DFT results

Compound  Space group  Method  Volume per atom [Å³/atom]  expt.
Cl6MgV2  C2/m  r2SCAN+U+rVV10  22  -
WPt6Zn  P4/mmm  DFT (r2SCAN)  15  -
B4Ir2Rh3Y2  Fmmm  DFT (r2SCAN)  14  -
CrMg14Zn  P-6m2  DFT (r2SCAN)  21  -
Ba5LiNb4O15  R-3m  DFT (r2SCAN)  14  volume = 13.86 Å³/atom (298 K, diffraction)
AuF6Rb  R-3  DFT (r2SCAN)  16  -
MoS2Se4Ta2  P3m1  r2SCAN+rVV10  21  -
AlPtTa  I4mm  DFT (r2SCAN)  16  -
PdSn8Y4  Pmm2  DFT (r2SCAN)  26  -
Hf2IrRh  Cmcm  DFT (r2SCAN)  18  -
CaClHS  C2/m  r2SCAN+rVV10  23  -
Ga2SbS4  I4/m  r2SCAN+rVV10  23  -
Bi3LaZr  Pbcm  r2SCAN+rVV10  30  -
KO8Rb3Ru2  P-3m1  DFT (r2SCAN)  20  -
CInTiV  P63mc  DFT (r2SCAN)  14  -
LiAc2HS3  Immm  DFT (r2SCAN)  21  -